Calculated properties

## TiTa2W4 in C2/m
EAM (force field) results
average volume per atom: 16.6 Å³/atom

## ordered Mg0.25Cd0.25Hg0.5Se in R3m
HSE06 hybrid DFT results
average volume per atom: 28.6 Å³/atom

## VO in P63mc
HSE06 hybrid DFT results
average volume per atom: 9.8 Å³/atom
measured: VO (Fm-3m): volume = 8.74 Å³/atom (diffraction)

## Te2SeSO8 in Cm, -0.5% strain applied along the [010] axis
PET-OMat-S (machine-learned potential) results
average volume per atom: 16.3 Å³/atom

## CsMnFeCl6 in P-31c
MACE-MPA-0 (machine-learned potential) results
remark: not the ground state
average volume per atom: 32.7 Å³/atom

## Fe2Ni5Pd5 in Pmmm, Pmmm ordering, 33% unlike pairs
PET-OMat-S (machine-learned potential) results
average volume per atom: 12.9 Å³/atom

## LaRu2FeO6 in R3, -2.4% (0001) biaxial strain
SevenNet-l3i5 (machine-learned potential) results
average volume per atom: 11.9 Å³/atom

## CH7P7O4 in Pc, at 3 GPa
rVV10 results
average volume per atom: 12.7 Å³/atom

## La2Lu2SiGeO in I4mm
r2SCAN meta-GGA results
average volume per atom: 23.2 Å³/atom

## RbCrVCl6 in P-31c, +1.5% (0001) biaxial strain
MACE-MPA-0 (machine-learned potential) results
average volume per atom: 29.8 Å³/atom

## Rb2CuMnCl6 in P-3m1
DFT (PBEsol) results
remark: doubtful
average volume per atom: 24.2 Å³/atom

## C5H12Cl2N4OZn in P-1, at 3 GPa
r2SCAN+D3(BJ) results
average volume per atom: 8.9 Å³/atom
measured: C5H12Cl2N4OZn (P-1) at ambient pressure: volume = 11.14 Å³/atom (100 K, diffraction)

## Mo2SnSe6 in Cm, -1.6% (001) biaxial strain
r2SCAN+D3(BJ) results
average volume per atom: 21.9 Å³/atom

## fluorite-type nickel disilicide, -0.75% (001) biaxial strain
SevenNet-l3i5 (machine-learned potential) results
average volume per atom: 13.4 Å³/atom
measured: unstrained NiSi2 (Fm-3m): volume = 13.17 Å³/atom (diffraction)

## NbW4Mo2 in Cm, +3% (001) biaxial strain
DFT (PBEsol) results
average volume per atom: 16.4 Å³/atom

## Zr2SiC in P63/mmc
r2SCAN meta-GGA results
average volume per atom: 16.2 Å³/atom